PET-OMat-S (machine-learned potential) run on ordered Sn0.25Si0.25Ge0.5 [P3m1], Sc_Sn, on 1 of 9 sublattice sites finished: ΔE_sub = 0.68 eV
DFT-PBE run on ZrCoH3 [Cmcm], (100) surface, 7.1 Å thick layer finished: surface energy γ = 1.73 J m⁻²
rev-vdW-DF2 run on BN [Fmm2], sheet, 1 layer finished: energy of cleavage = 0.34 J m⁻²
rev-vdW-DF2 run on PdSeS [Pca21], neutral Se-on-Pd antisite, 24-atom cell finished: theoretical ε(lowest unoccupied) − ε(highest occupied) = 0.000 eV
DFT (LDA) run on CdSnS3 [R3m], ultrathin sheet, 3 ML (remark: doubtful) finished: vacuum work function = 6.78 eV
DFT-PBEsol run on diamond cubic Si [Fd-3m] finished: theoretical direct band gap = 2.513 eV [measured: smallest direct gap = 3.4 eV (300 K)]
BLYP run on Ge7C [P-43m] finished: D(E) averaged from about 0.4 eV below to about 0.4 eV above E_F = 0.083 states/eV per atom
DFT-HSE06 run on ScInAlGaN4 [Pm] finished: theoretical bandgap energy = 3.05 eV
RPBE run on PbSO3 [P21/m], (010) surface, 5.3 Å film (remark: doubtful: it includes the strain energy of another functional's geometry) finished: surface energy γ = 0.25 J m⁻²
DFT-PBE run on PbSiC2 [P63mc], (11-20) surface, 3.4 Å thick layer finished: surface energy γ = 0.87 J m⁻²
DFT (LDA) run on 3R-WS2 [R3m], sheet, 1 layer (remark: doubtful: it includes the strain energy of another functional's geometry) finished: formation energy per atom = -0.99 eV/atom
DFT-PBE run on WTeO6 [R-3], (10-10) surface, 7.3 Å thick layer (remark: doubtful: it includes the strain energy of another functional's geometry) finished: surface energy γ = 0.69 J m⁻²
r2SCAN+D3(BJ) run on TiNbRu4Al2 [R-3m], neutral Al vacancy, 32-atom cell, from the pure elements finished: formation energy E_f = 5.67 eV
DFT-PBE run on YAlO3 [Imma], Hf_Y, on 1 of 8 sublattice sites (remark: doubtful) finished: ΔE_sub = 3.30 eV
DFT-PBE run on WO2 [P63/mmc], sheet, 2 layers finished: theoretical direct band gap = 1.745 eV
DFT (LDA) run on LiFeSSe [P3m1] finished: formation energy per atom = -0.57 eV/atom
DFT-r2SCAN run on NbPSe [Immm], (100) surface, 5.1 Å thick layer finished: vacuum work function = 4.55 eV
PBE+D3(BJ) run on In2Te3 [R-3m], ultrathin sheet, 1L finished: D(E) averaged from about 0.2 eV below to about 0.2 eV above E_F = 0.393 states/eV per atom
DFT-PBEsol run on RhCoPt2 [C2/m] finished: a = 8.898 Å, unit-cell parameter b = 2.695 Å, unit-cell edge length c = 4.661 Å, density ρ = 16.68 g cm⁻³, mean NN distance = 2.658 Å, conventional-cell β = 100.3 deg
DFT-PBE run on ordered Al0.75Ga0.25P [P-43m], v_P^0, supercell size: 32 atoms finished: net μ_spin per cell = 0.925 Bohr magnetons, maximum atom-resolved spin moment = 0.168 Bohr magnetons
optB88-vdW run on CrTiHfN3 [Imm2], (010) surface, 8.6 Å thick layer finished: D(E) averaged from about 0.2 eV below to about 0.2 eV above E_F = 0.241 states/eV per atom, near-E_F spin polarization = -50.51 %, maximum atom-resolved spin moment = 3.202 Bohr magnetons
MS2 run on WSSe [R3m], ultrathin sheet, 4 ML (remark: doubtful: so small a gap may close between the k-points) finished: theoretical bandgap energy = 0.02 eV [measured: WSSe (R3m): optical gap = 1.84 eV (film, 1 layer, photoluminescence band centre)]
DFT-PBE run on ZnO [F-43m] finished: cell volume per atom = 12.3 Å3/atom [measured: ZnO (P63mc): volume = 11.90 Å³/atom (298 K, diffraction)]
DFT-PBE run on ordered Ga0.5Al0.5N [P3m1] finished: a = 3.172 Å, unit-cell edge length c = 5.143 Å, density ρ = 4.621 g cm⁻³, mean NN distance = 1.922 Å, minimum distance between any two atoms = 1.909 Å